First-principles data

LuOCl (No. 59) by r2SCAN+rVV10 -> volume 20 Å^3/atom
Al$_2$Mn$_8$WV$_3$Si$_2$ (No. 123) by PBEsol -> largest atom-resolved magnetic moment 0.75 μB, saturation magnetic polarisation J$_s$ 0.30 T, Fermi-level spin polarization magnitude 74 %
Cu$_2$GdKF$_8$ (No. 97) by r²SCAN -> calculated VBM–CBM gap 2.5 eV
NpNaO$_4$ (No. 12) by r²SCAN -> shear modulus μ 27 GPa, Young modulus 70 GPa
Cu$_3$S$_2$ (No. 204) by r²SCAN -> volume 15 Å^3/atom
BiCaRb (No. 129) by r2SCAN+rVV10 -> incompressibility 19 GPa
CsK2YCl6 (Fm-3m) by r2SCAN+rVV10 -> cesium p-band centre (occupied states only) -5.49 eV
ThGeO4 (I41/amd) by HSE06 -> volume 14 Å^3/atom [lab value: volume 14.24 Å³/atom (diffraction)]